Computed values

## TaTiWC$_3$ in Imm2
LDA results
electronic density of states near the Fermi level (within about 0.2 eV): 0.355 states/eV per atom

## TiMoN in P3m1
SevenNet-l3i5 (machine-learned potential) results
bulk modulus K: 276 GPa

## B1 lithium chloride
PBEsol results
ν (Hill average): 0.225
longitudinal sound velocity v$_l$ (polycrystalline): 5.549 km/s
S-wave velocity of the polycrystalline material: 3.308 km/s
elastic-constant Debye temperature T$_D$: 430.6 K
expt.: Poisson's ratio 0.245 (298 K), longitudinal speed of sound 5.17 km/s (rock salt, 300 K, Hill average of measured single-crystal constants, ultrasonic pulse), transverse speed of sound 3.046 km/s (rock salt, 295 K, Hill average of measured single-crystal constants, ultrasonic pulse), Debye temperature 422 K (calorimetric, low-temperature limit)

## Pb$_3$S$_2$Se in P3m1
PET-OMat-S (machine-learned potential) results
remark: doubtful: it relaxed to a cell whose proportions differ from the given one's by over 8%
cell volume per atom: 36.8 Å3/atom

## BaCo2CN in Fmmm, +3% biaxial strain in the (001) plane, other dimensions held
PBE results
theoretical band gap: 0.00 eV

## V$_2$InC in P6$_3$/mmc, biaxial ε$_∥$ = +3%, (0001) plane
r²SCAN results
cell volume per atom: 13.7 Å3/atom

## PbSe (lead(II) selenide), 2D slab
PBE results
mean distance to the closest neighbouring atom: 2.828 angstrom
vertical distance between the top and bottom atoms: 2.889 angstrom
unit cell dimension a: 4.409 angstrom
mean Pb-site bond distance (CN = 5): 3.060 angstrom

## TaNbO5 in Pmc21, +1.5% uniaxial strain along [010], other dimensions held
HSE06@PBE results
theoretical band gap: 4.56 eV

## SnGe$_2$SiO$_8$ in C2/m, biaxial ε$_∥$ = -1%, (001) plane
HSE06@PBE results
theoretical band gap: 4.02 eV

## InTaS$_2$Se$_2$ in Pm
PBE+D3(BJ) results
unit cell dimension a: 5.824 angstrom
cell length b: 3.615 angstrom
c: 6.683 angstrom
mass per unit volume: 6.116 g/cm³
mean distance to the closest neighbouring atom: 2.524 angstrom
angle β between the conventional lattice vectors a and c: 92.28 degrees

## W4SeTe7 in P3m1, +2% biaxial strain in the (0001) plane
r2SCAN+rVV10 results
theoretical band gap: 0.35 eV

## PbZnS$_2$ in R3m
rev-vdW-DF2 results
formation enthalpy: -0.59 eV atom⁻¹

## Ti$_3$Co$_3$GeSi$_2$ in P$\bar{6}$2m, under 3 GPa
PBE results
cell volume per atom: 13.0 Å3/atom

## Ba3ZrHf2O9 in P4/mmm, -3% uniaxial strain along [001]
revPBE results
m$_e$*: 0.49 m_e

## InAl$_2$PAs$_2$ in Imm2
PBE results
mass per unit volume: 3.970 g/cm³
mean distance to the closest neighbouring atom: 2.445 angstrom
unit cell dimension a: 4.108 angstrom
cell length b: 12.26 angstrom
c: 5.805 angstrom
mean In-site bond distance (CN = 4): 2.619 angstrom

## HfZrWNb$_2$N$_5$ in Imm2
PBE results
electronic density of states near the Fermi level (within about 0.2 eV): 0.350 states/eV per atom